DFT results

r²SCAN gives rock-salt zinc oxide a band gap at 300 K in r2SCAN of 1.13 eV. When ZnO (phase not stated) is measured, the band gap is 3.2 eV (probably optical gap).
r²SCAN predicts that HP-clinoenstatite magnesium metasilicate has a band gap at 300 K in r2SCAN of 4.64 eV. When MgSiO3 (enstatite, Pbca) is measured, the band gap is 8.8 eV (300 K, normal-incidence specular reflectance).
r²SCAN gives chalcopyrite silver gallium sulfide (I-42d, no. 122) a band gap at 300 K in r2SCAN of 1.44 eV. Measurements on it find a band gap of 2.58 eV.
r²SCAN predicts that cristobalite-type BPO4 (I-4) has a band gap at 300 K in r2SCAN of 7.08 eV.
r²SCAN predicts that MgHf2O5 (Cmcm, no. 63) has a band gap at 300 K in r2SCAN of 4.71 eV.
r²SCAN predicts that α-strontium metasilicate (C2/c, no. 15) has a band gap at 300 K in r2SCAN of 4.48 eV.